NiP3 (Im-3): theory against experiment

Volume: calculated: SevenNet-l3i5 (machine-learned potential) 14.95 Å³/atom; revPBE 15.24 Å³/atom; PBE 15.04 Å³/atom; r2SCAN 14.81 Å³/atom; PBEsol 14.48 Å³/atom | expt.: 14.92 Å³/atom (diffraction)
Formation energy: calculated: r2SCAN -0.333 eV/atom; the RPA on formation and cohesion (on r²SCAN's orbitals) -0.27 eV/atom; revPBE -0.282 eV/atom; SevenNet-l3i5 (machine-learned potential) -0.347 eV/atom; PBE -0.336 eV/atom; PBEsol -0.398 eV/atom | expt.: -37.7 kcal/mol, or -0.409 eV/atom (formation enthalpy, 298 K); -157.8 kJ/mol, or -0.4089 eV/atom (formation enthalpy, 298 K, relative to white phosphorus)
Lattice constant a: calculated: PBEsol 7.738 Å | expt.: 7.819 Å (skutterudite)
Density: calculated: PBE 4.19 g/cm³; r2SCAN 4.25 g/cm³; PBEsol 4.348 g/cm³ | expt.: 4.16 g/cm³ (pycnometry); 4.19 g/cm³ (CoAs3 type, 291 K)